First-principles data

| crystal | space group | case | functional | result | measured |
|---|---|---|---|---|---|
| ZnSn5O6 | Cm | - | PBE+D3(BJ) | ⟨d⟩ from the Zn site to its 4 NNs 2.019 Å | - |
| η-AuSn4 | Ccce | - | DFT-r2SCAN | unit-cell parameter a 6.590 Å; cell parameter along the b axis 11.92 Å; unit-cell parameter c 6.489 Å; mass density 8.754 g/cc; average nearest-neighbour interatomic distance 2.894 Å | a = 6.547, b = 11.757, c = 6.496 Å (X-ray diffraction, on the paper's own axes); AuSn4 (Aea2): density 8.931 g/cm³ (297.8 K, specific gravity of alloy at this composition) |
| Ta10Ge3Si3 | Fmm2 | - | DFT-PBE | computed VBM–CBM gap 0.00 eV | - |
| NaMgSb | P4/nmm | -2.4% biaxial strain in the (001) plane | PBE0@PBE | computed VBM–CBM gap 2.15 eV | - |